First-principles data

crystal, space group, case, functional, remark, result, observed
CaHBr, P4/nmm, "sheet, 3 layers", PBE, -, electron affinity 2.83 eV, -
ordered Sc0.6In0.4N, #12, "(100) surface, 18.4 Å film", PBEsol, -, surface energy 2.45 J/m2, -
hcp Ag, P63/mmc, "(0001) surface, 11.8 Å film", SCC-DFTB (tight binding), -, density of states within about 0.2 eV of the Fermi level 0.360 states/eV per atom, -
MoC, #194, -, PBE, -, density of states within about 0.2 eV of the Fermi level 0.394 states/eV per atom, -
ordered Ga0.5Al0.5As0.75P0.25, #42, -, PBE, -, bulk modulus 68 GPa, -
BiS2, #12, "(001) surface, 13.2 Å film", LDA, -, ionization potential 4.98 eV, -
CrSBr, Pmmn, "sheet, 1 layer", rVV10, -, ionization potential 6.03 eV, -
ordered TiSi0.5Ge0.5, #12, "(010) surface, 5.5 Å film", PBEsol, -, mean distance to the nearest neighbour 2.587 Å; distance between the film's outermost nuclei 3.969 Å; shortest distance between two atoms 2.515 Å, -
Ni2Pd3VGe3, #38, -, PBEsol, -, volume 13.8 Å³/atom, -
TiWC2, -, "thin (11-20)-oriented layer, about 8 Å thick ({110} on the underlying cubic axes), with Zr for the outermost Ti", PBEsol, -, density of states within about 0.2 eV of the Fermi level 0.470 states/eV per atom, -
rhombohedral FeLaO3, -, -, PBE, -, density of states within about 0.4 eV of the Fermi level 0.531 states/eV per atom; spin polarisation near the Fermi level -56.17 %; largest spin moment on one atom 2.691 μB, "FeLaO3 (Pnma): ordered moment 4.4 μB (for Fe, 110 K, neutron powder diffraction)"
ordered Mg0.5Zn1.5Sn0.5Si0.5O4, #160, -, PBEsol, doubtful, hole mass (harmonic mean over directions) 1.353 m_e, -
ZnO, F-43m, -, LDA, -, volume 11.5 Å³/atom, "ZnO (P63mc): volume 11.90 Å³/atom (293 K, diffraction)"
ordered Ga0.8Al0.2Sb, #160, "(11-20) surface, 4.3 Å film", PBEsol, -, calculated band gap 1.01 eV, "Ga0.8Al0.2Sb (alloy, F-43m): band gap 0.94 eV (300 K, cast ingot, p-type 8.6e17 to 2.8e18 cm-3, optical)"
ordered LaAl0.5Ga0.5O3, #12, -, MACE-MPA-0 (machine-learned potential), -, shear modulus (Hill average) 60.65 GPa; Young's modulus (Hill average) 163.4 GPa; highest zone-centre vibration of the computed cell 686.9 cm⁻¹; energy of mixing from LaGaO3 and LaAlO3 in the Imma structure 3.351 meV/atom; Poisson's ratio (Hill average) 0.347; longitudinal speed of sound in a polycrystal 6.216 km/s, -
Sc2AlN3, I4/mmm, -, MACE-MPA-0 (machine-learned potential), -, shear modulus (Hill average) 141.1 GPa; Young's modulus (Hill average) 344.4 GPa; elastic constant C11 392.0 GPa; elastic constant C12 62.09 GPa; elastic constant C13 144.5 GPa; elastic constant C33 365.4 GPa, -
cubic SnBaO3, #221, -, HSE06, -, calculated band gap 2.73 eV, band gap 3.1 eV (perovskite)
ordered Zn0.6Cd0.4S0.8Se0.2, #8, -, PBEsol, -, electron effective mass 0.13 m_e, -
ordered Cd0.5Zn0.5S0.5Se0.5, #156, "(11-20) surface, 4.0 Å film", PBE, -, ionization potential 6.09 eV, -
TiLi5NAs2, #123, "vanadium substituting for titanium, 1 in 4", PBEsol, -, density of states within about 0.4 eV of the Fermi level 0.193 states/eV per atom; spin polarisation near the Fermi level 11.53 %; net spin moment of the cell 0.967 μB, -
InBiSb2Se2Te4, Pm, -, PET-MAD-S 1.6+D3(BJ) (machine-learned potential), -, shear modulus (Hill average) 15.90 GPa; Young's modulus (Hill average) 40.64 GPa; highest zone-centre vibration of the computed cell 183.1 cm⁻¹; energy of mixing from BiSbSeTe2 and InSbSeTe2 in the Pm structure 4.529 meV/atom; Poisson's ratio (Hill average) 0.278; longitudinal speed of sound in a polycrystal 2.793 km/s, -
B6As, R-3m, "Se substituting for As, 1 in 4", HSEsol, -, calculated widest gap near the Fermi level 2.359 eV; calculated gap between filled and empty levels 0.000 eV, "undoped B6As (R-3m): band gap 3.47 eV (0 K, photoluminescence at 8-294 K)"
AlBSbAs, #6, -, r2SCAN, -, density 4.662 g/cm³; mean distance to the nearest neighbour 2.294 Å; lattice constant a 6.835 Å; lattice constant b 3.841 Å; lattice constant c 12.85 Å; β of the conventional cell 97.90 °, -
Zr2CSn MAX phase, #194, "(11-20) surface, 5.0 Å film", PBEsol, -, surface energy 2.11 J/m2, -
NiIrSi2, Pmn21, "(100) surface, 5.2 Å film", PBEsol, -, work function 4.88 eV, -
ordered W0.5Mo0.5Al5, #149, "neutral aluminum vacancy defect (site 2 of 5), 36-atom cell, from the pure elements", r2SCAN, -, formation energy 2.07 eV, -
ordered In0.25Al0.5Ga0.25As0.75Sb0.25, #1, "germanium substituting for antimony (site 2 of 2), 16.7% Ge", r2SCAN, -, lattice constant a 7.226 Å; lattice constant b 8.245 Å; lattice constant c 8.330 Å; mean distance from the doped site to its 4 nearest neighbours 2.471 Å; change in volume per atom -0.916 %, -
MoW2NbS8, #8, "phosphorus substituting for sulfur (site 6 of 8), 6.25% P", PBE, -, density of states within about 0.4 eV of the Fermi level 0.329 states/eV per atom, -
SnSSe, #8, "freestanding sheet, 1 layer", HSE06, -, calculated band gap 1.65 eV, "SnSSe (alloy, P-3m1): band gap 1.59 eV (nanostructure, diffuse reflectance)"
AuCoGe2, #31, -, PBE, -, density of states within about 0.2 eV of the Fermi level 0.429 states/eV per atom, -
ordered GeSe0.5Te0.5, #26, "freestanding sheet, 3 layers", r²SCAN+rVV10, "doubtful: the cells may differ in a second way, such as a distortion that only some of them made, so their differences needn't come from the stated change", ionization potential 4.08 eV, -
ordered LiSbSe1.5S0.5, #6, -, r2SCAN, doubtful: the cell and its end members may not have kept one structure, energy of mixing from LiSbS2 and LiSbSe2 in the P21/m structure 9.807 meV/atom, -